DFT results

We ran HSE06 hybrid DFT on magnesium hydroxide fluoride (#62) and found that its theoretical electronic band gap is 7.0 eV. When CaYSi2 (Pmma) is calculated with r2SCAN meta-GGA, the formation energy per atom is -0.7 eV atom⁻¹. We ran optB86b-vdW on Ca4S3 (#166) and found that its theoretical electronic band gap is 0.0 eV. When Ag2SiP2 (I-42d) is calculated with HSE06 hybrid DFT, the theoretical smallest direct band-gap energy Eg,dir is 1.13 eV, the calculated density is 5.38 g/cc and the decomposition energy (negative if stable) is 217 meV per atom. When Pr3NiSn2 (#62) is calculated with r2SCAN meta-GGA (remark: another defect is cheaper), the E_form of the lowest-energy stoichiometric antisite pair is 1.52 eV. We ran r2SCAN meta-GGA on the (0001) surface of Sc5Sb3S (P63/mcm) and found that its work function φ is 3.1 eV. We ran r2SCAN meta-GGA on a (102)-oriented surface of Hg-1201 (#123) and found that its surface energy per unit area is 0.7 J m⁻². We ran r2SCAN meta-GGA on a (211)-oriented surface of ZrOsAl (#38) and found that its surface energy per unit area is 2.2 J m⁻². When AgMg2AlS4 (#31) is calculated with r2SCAN meta-GGA, the volume per atom is 22 Å³/atom. When LaAsOS2 (#14) is calculated with rev-vdW-DF2, the magnetization M is 0.0 Bohr magnetons per atom. We ran r2SCAN meta-GGA on a (20-21)-oriented surface of HfZr3N2 (#164) and found that its r2SCAN-calculated fluorine adsorption energy ΔE_F is -3.263 eV. We ran r2SCAN+rVV10 on a (11-20)-oriented surface of RbPdCd3 (#166) (remark: perhaps lowered by a distortion) and found that its surface energy per unit area is 0.7 J m⁻². We ran HSE06 hybrid DFT on Th3AsN3 (#160) and found that its theoretical electronic band gap is 1.6 eV. We ran r2SCAN meta-GGA on LiCu3W4O16 (#1) and found that its highest magnetic moment on any atom is 0.68 Bohr magnetons, its volume magnetization μ0M is 0.00 T and its energy by which FM order is favored over the best competing order is -12 meV per magnetic atom. When CaZrV2O8 (#119) is calculated with the study of doping limits (r2SCAN, against HSE06's band edges), the n-type dopability limit below the conduction-band minimum (CBM) is 0.40 eV and the EF − EV at the p-type doping limit is 2.52 eV. We ran r2SCAN meta-GGA on B2 ScRh and found that its calculated density is 7.42 g/cc, its decomposition energy (negative if stable) is -132 meV per atom, its cohesive energy (E_coh) is 5.80 eV atom⁻¹ and its DOS(EF) is 0.27 per eV per atom. We ran B3LYP on CaMg7Zn16As16 (C2/m) and found that its theoretical electronic band gap is 1.0 eV. We ran r2SCAN meta-GGA on yttrium(III) fluoride (#165) and found that its volume per atom is 11 Å³/atom. Experimentally, YF3 (Pnma) has a volume of 11.96 Å³/atom (diffraction). We ran the study of a defect in HSE06 (with r2SCAN's lattice and size correction) on Ge-site Nb (Nb_Ge) in Bi2Ge3O9 (#176) and found that its EC − ED (HSE06) is 1.08 eV, its HSE06 defect acceptor level above the VBM is 3.55 eV and its depth of the deepest CTL from the closest band edge (HSE06 hybrid functional) is 1.08 eV. When the neutral O vacancy (V_O) in La3Al5O12 (#230) (O-rich conditions) is calculated with HSE06 hybrid DFT, the ΔEf is 6.6 eV. When Mn6Co5Ge (#65) is calculated with r2SCAN meta-GGA, the formation energy per atom is -0.2 eV atom⁻¹. When a (100)-oriented surface of CsTl3Se2 (#12) is calculated with r2SCAN meta-GGA, the surface energy per unit area is 0.1 J m⁻². We ran r2SCAN meta-GGA on a (010)-oriented surface of gallium orthoniobate (#12) and found that its surface energy per unit area is 0.9 J m⁻². We ran r2SCAN+rVV10 on ScCrC2 (#194) and found that its formation energy per atom is -0.4 eV atom⁻¹.